First-principles data

Hf2SnS5Se (P3m1), -1.5% equibiaxial strain in (0001) by HSE06+D3 → unit-cell parameter a 3.592 Å, c-axis length 18.41 Å, D_calc 5.769 g cm⁻³, mean nearest-neighbour distance 2.542 Å, min. Se–1NN distance 2.641 Å, maximum first-shell bond length around selenium 2.641 Å
CaGeTe2 (Fd-3m) by r²SCAN → unit-cell parameter a 12.43 Å, D_calc 5.091 g cm⁻³, mean nearest-neighbour distance 3.075 Å
Zr6CrAs2 (P-62m), under 10 GPa pressure by r²SCAN → unit-cell parameter a 7.336 Å, c-axis length 3.534 Å, D_calc 7.553 g cm⁻³, mean nearest-neighbour distance 2.696 Å, min. Cr–1NN distance 2.540 Å, maximum first-shell bond length around chromium 2.540 Å
NbNiPd (Pmmn) by r²SCAN → unit-cell parameter a 3.713 Å, cell length b 8.210 Å, c-axis length 5.632 Å, D_calc 9.981 g cm⁻³, mean nearest-neighbour distance 2.644 Å
tetragonal Ruddlesden–Popper Ca3Mn2O7 by r²SCAN (remark: not the ground state) → unit-cell parameter a 3.719 Å, c-axis length 19.17 Å, D_calc 4.285 g cm⁻³, mean nearest-neighbour distance 2.000 Å; vs experiment: a = 3.683, c = 19.575 Å (Ruddlesden-Popper n=2)
AlGaSe2 (Cm) by HSE06+D3 → unit-cell parameter a 6.519 Å, cell length b 11.29 Å, c-axis length 8.529 Å, D_calc 4.181 g cm⁻³, mean nearest-neighbour distance 2.436 Å, angle between the a and c axes of the conventional cell 104.8 deg
TiNi4Pt (F-43m), under 10 GPa pressure by r²SCAN → unit-cell parameter a 6.506 Å, D_calc 11.52 g cm⁻³, mean nearest-neighbour distance 2.428 Å, average nearest-neighbor distance at the 16-coordinate Pt site 2.727 Å
Ag2ZnSiSe2Te2 (C2) by r²SCAN → unit-cell parameter a 13.93 Å, cell length b 5.829 Å, c-axis length 5.788 Å, D_calc 5.579 g cm⁻³, mean nearest-neighbour distance 2.476 Å, angle between the a and c axes of the conventional cell 113.9 deg
Fe2Pt (P-3m1), under 10 GPa pressure by GGA-PBEsol → unit-cell parameter a 4.116 Å, c-axis length 5.058 Å, D_calc 13.73 g cm⁻³, mean nearest-neighbour distance 2.483 Å, min. Fe–1NN distance 2.474 Å, maximum first-shell bond length around iron 2.967 Å
CdMnTe2 (Cm), +2% equibiaxial strain in (001) by r²SCAN → unit-cell parameter a 8.020 Å, cell length b 4.667 Å, c-axis length 7.779 Å, D_calc 5.130 g cm⁻³, mean nearest-neighbour distance 2.779 Å, min. Te–1NN distance 2.743 Å
FePtPd3Ir3 (Pmm2), ferromagnetic alignment by GGA-PBEsol → unit-cell parameter a 3.824 Å, cell length b 3.831 Å, c-axis length 7.672 Å, D_calc 16.94 g cm⁻³, mean nearest-neighbour distance 2.670 Å
Ba2CuPd3Zn4 (C222), uniaxial strain ε = +2% along [100] by r²SCAN → unit-cell parameter a 6.733 Å, cell length b 10.06 Å, c-axis length 6.192 Å, D_calc 7.276 g cm⁻³, mean nearest-neighbour distance 2.708 Å, min. Pd–1NN distance 2.547 Å
tetragonal Mo5Si3 (I4/mcm), at 4 GPa by r²SCAN → unit-cell parameter a 9.605 Å, c-axis length 4.868 Å, D_calc 8.342 g cm⁻³, mean nearest-neighbour distance 2.495 Å, min. Si–1NN distance 2.434 Å, maximum first-shell bond length around silicon 2.787 Å; vs experiment: Mo5Si3 (D8m, I4/mcm) at ambient pressure: a = 9.643, c = 4.91 Å; Mo5Si3 (tetragonal, I4/mcm) at ambient pressure: density 8.24 g/cm³
C7H7NO3S (P-1), under 2 GPa pressure by r²SCAN+D3(BJ) → unit-cell parameter a 5.926 Å, cell length b 7.327 Å, c-axis length 7.745 Å, D_calc 1.843 g cm⁻³, mean nearest-neighbour distance 1.180 Å, min. N–1NN distance 1.224 Å; vs experiment: C7H7NO3S (P-1): a = 6.152, b = 7.855, c = 7.994 Å (single crystal, 120 K, single-crystal X-ray diffraction, on the paper's own axes)
Pb3SeTe2 (I4/mmm), under 3 GPa pressure by r²SCAN → unit-cell parameter a 4.459 Å, c-axis length 18.86 Å, D_calc 8.463 g cm⁻³, mean nearest-neighbour distance 3.090 Å, average nearest-neighbor distance at the 6-coordinate Pb site 3.152 Å
SrCaMo2O8 (I-4) by r²SCAN → unit-cell parameter a 5.332 Å, c-axis length 11.69 Å, D_calc 4.473 g cm⁻³, mean nearest-neighbour distance 1.902 Å
TiMoMn4 (F-43m) by r²SCAN → unit-cell parameter a 6.651 Å, D_calc 8.210 g cm⁻³, mean nearest-neighbour distance 2.471 Å
C4H2N2Te4 (P21/c), at 4.5 GPa by rVV10 → unit-cell parameter a 4.635 Å, cell length b 12.37 Å, c-axis length 6.920 Å, D_calc 5.115 g cm⁻³, mean nearest-neighbour distance 1.508 Å, mean distance between the Te site and its first-shell neighbors 2.122 Å
Sn3GeSi8 (Cm), uniaxial strain ε = -1.5% along [001] by r²SCAN → unit-cell parameter a 11.22 Å, cell length b 4.028 Å, c-axis length 13.31 Å, D_calc 3.607 g cm⁻³, mean nearest-neighbour distance 2.414 Å, min. Sn–1NN distance 2.506 Å
H2Cd2O3 (P-3m1) by rev-vdW-DF2 → unit-cell parameter a 3.450 Å, c-axis length 7.676 Å, D_calc 5.767 g cm⁻³, mean nearest-neighbour distance 1.559 Å
CaAu4In2 (I4/mmm) by r²SCAN → unit-cell parameter a 7.102 Å, c-axis length 5.765 Å, D_calc 12.08 g cm⁻³, mean nearest-neighbour distance 2.862 Å
ilmenite-type MgGeO3 by HSE → unit-cell parameter a 4.936 Å, c-axis length 13.74 Å, D_calc 4.981 g cm⁻³, mean nearest-neighbour distance 1.891 Å, min. Ge–1NN distance 1.859 Å, maximum first-shell bond length around germanium 1.945 Å; vs experiment: a = 4.936, c = 13.76 Å (ilmenite, high-pressure form), density 4.97 g/cm³ (ilmenite)
Ga4Al4Se7S (P3m1) by HSE06+D3 → unit-cell parameter a 3.725 Å, c-axis length 33.00 Å, D_calc 4.069 g cm⁻³, mean nearest-neighbour distance 2.433 Å, min. Se–1NN distance 2.433 Å, maximum first-shell bond length around selenium 2.452 Å
Ba3Bi2O7 (I4/mmm), +3% biaxial strain in the (001) plane by r²SCAN → unit-cell parameter a 4.510 Å, c-axis length 21.77 Å, D_calc 7.066 g cm⁻³, mean nearest-neighbour distance 2.336 Å, maximum first-shell bond length around barium 3.189 Å, perpendicular strain ε_⊥ along the (001) normal -1.859 %